Cs3Sb2Br9 (P-3m1): calculated and measured properties

Lattice constant c
- calculated, vdW-DF3-opt2: 9.661 Å
- calculated, r2SCAN meta-GGA: 9.791 Å
- calculated, PBE0: 9.859 Å
- calculated, vdW-DF-cx: 9.678 Å
- calculated, optB88-vdW: 9.73 Å
- calculated, DFT-LDA: 9.456 Å
- calculated, LAK: 9.849 Å
- calculated, MS2: 9.796 Å
- calculated, DFT (PBEsol): 9.653 Å
- calculated, vdW-DF2: 10.03 Å
- calculated, r2SCAN+rVV10: 9.668 Å
- calculated, rVV10: 9.748 Å
- calculated, HSE06 hybrid DFT: 9.858 Å
- calculated, DFT (PBE): 9.958 Å
- measured: 9.712 Å (layered vacancy-ordered perovskite, 300 K, powder XRD)

Highest zone-center phonon (calculated without LO-TO splitting)
- calculated, r2SCAN+rVV10: 210 cm⁻¹
- measured: 210 cm⁻¹ (layered vacancy-ordered perovskite, powder, 300 K, Raman spectroscopy)
- measured: 210.9 cm⁻¹ (trigonal layered halide perovskite, powder, Raman scattering)

Volume
- calculated, DFT (PBE): 40.91 Å³/atom
- calculated, LAK: 38.41 Å³/atom
- calculated, vdW-DF3-opt2: 36.42 Å³/atom
- calculated, r2SCAN+D4: 37.64 Å³/atom
- calculated, DFT (PBEsol): 36.75 Å³/atom
- calculated, PBE0: 40.12 Å³/atom
- calculated, MS2: 38.73 Å³/atom
- calculated, HSE06 hybrid DFT: 40.11 Å³/atom
- calculated, HSEsol: 37.12 Å³/atom
- calculated, DFT-LDA: 33.94 Å³/atom
- calculated, vdW-DF2: 40.73 Å³/atom
- calculated, r2SCAN meta-GGA: 38.59 Å³/atom
- calculated, B3LYP: 43.3 Å³/atom
- calculated, rVV10: 37.22 Å³/atom
- measured: 37.80 Å³/atom (diffraction)

Band gap
- calculated, PBE0: 3.21 eV
- calculated, QSGW with the vertex, on the r2SCAN+rVV10 structure: 3.54 eV
- calculated, BLYP: 2.20 eV
- calculated, HSE06 with spin-orbit coupling, on the r2SCAN+rVV10 structure: 2.24 eV
- calculated, DFT (PBEsol): 1.75 eV
- calculated, AM05: 1.95 eV
- calculated, DFT-LDA: 1.57 eV
- calculated, GLLB-SC, on the r2SCAN+rVV10 structure: 2.94 eV
- calculated, r2SCAN+rVV10: 2.01 eV
- calculated, QSGW, on the r2SCAN+rVV10 structure: 3.77 eV
- calculated, r2SCAN meta-GGA: 2.13 eV
- calculated, HSE06 hybrid DFT: 2.38 eV
- calculated, r2SCANh: 2.58 eV
- calculated, revPBE: 2.27 eV
- measured: 2.36 eV (trigonal)
- measured: 2.31 eV (optical gap, layered vacancy-ordered perovskite, powder, UV-vis reflectance)

Bulk modulus
- calculated, r2SCAN+rVV10: 16 GPa
- measured: 13.1 GPa (trigonal layered halide perovskite, powder, high-pressure synchrotron XRD)

Lattice constant a
- calculated, DFT (PBE): 8.149 Å
- calculated, HSEsol: 7.885 Å
- calculated, optB88-vdW: 7.864 Å
- calculated, SCAN: 7.914 Å
- calculated, r2SCAN meta-GGA: 7.981 Å
- calculated, PBE0: 8.11 Å
- calculated, r2SCAN+D3: 7.873 Å
- calculated, r2SCANh: 7.976 Å
- calculated, PBE+D3: 7.902 Å
- calculated, revPBE: 8.471 Å
- calculated, HSE06 hybrid DFT: 8.104 Å
- calculated, DFT (PBEsol): 7.845 Å
- calculated, DFT-LDA: 7.618 Å
- calculated, AM05: 8.079 Å
- measured: 7.902 Å (layered vacancy-ordered perovskite, 300 K, powder XRD)
- measured: 7.896 Å (trigonal layered halide perovskite, synchrotron powder XRD)